DFT results

| Crystal | Space group | System | Method | Result | expt. |
|---|---|---|---|---|---|
| Sb2SSeTe | P2_1/m, #11 | sheet, 1-layer | r²SCAN+rVV10 | conduction-band effective mass 0.15 mₑ | - |
| BeCdSeS | Pmm2 | neutral F interstitial, 32-atom cell, from the pure elements | DFT (PBEsol) | formation enthalpy -2.0 eV | - |
| 2H-WTe2 | P63/mmc | sheet, 3 layers | PBE+rVV10L | valence band maximum below the vacuum level 4.7 eV | - |
| EuS | Fm-3m | - | MACE-MPA-0 (machine-learned potential) | atomic volume 25 Å³/atom | volume = 26.58 Å³/atom (diffraction) |
| In2GaPAs2 (100) | I-4m2, #119 | 8.4 Å thick layer | revPBE+D3 | valence band maximum below the vacuum level 4.9 eV | - |
| GdRuPdSi2 | I-4m2 | - | DFT (PBE) | magnetization M 1.4 μ_B/atom | - |
| MgSiO3 | Pnma | (001) surface, 4.8 Å film | DFT (PBE) | average nearest-neighbor distance 1.783 Å; distance between the top and bottom atomic planes of the slab 4.110 Å; separation of the closest pair of atoms 1.661 Å | - |
| In6Se5S | Cm, #8 | sheet, 1-layer | PBE0@PBE | computed energy band gap 3.0 eV | - |
| ordered Al0.75Ga0.25P0.5As0.5 | Pm, #6 | - | DFT (LDA) | formation enthalpy -0.5 eV/atom | - |
| ScGeSbTe4 | R3m, #160 | Sb-site Hg (HgSb), 1 of 4 replaced | DFT (PBE) | density of states within about 0.4 eV of the Fermi energy 0.145 states/eV per atom | - |
| C49 ZrSi2 | - | - | DFT (PBE) | density of states within about 0.4 eV of the Fermi energy 0.253 states/eV per atom | - |
| Ga3Al3Sb5P | Cm | - | DFT (PBEsol) | atomic volume 27 Å³/atom | - |
| V2Ta2C3N | Fmm2, #42 | - | DFT (r2SCAN) | atomic volume 10 Å³/atom | - |
| CdSb4 (001) | P2_1/c, #14 | 4.5 Å thick layer | RPBE | computed energy band gap 0.5 eV | - |
| B2AsSb (11-20) | P3m1, #156 | 5.3 Å thick layer | DFT (PBEsol) | work function φ 5.3 eV | - |
| Pt6STe5 | Cm, #8 | - | PET-MAD-S 1.6 (machine-learned potential) | minimum optical phonon frequency ω_min at the Γ point (imaginary modes negative) 70.02 cm^-1 | - |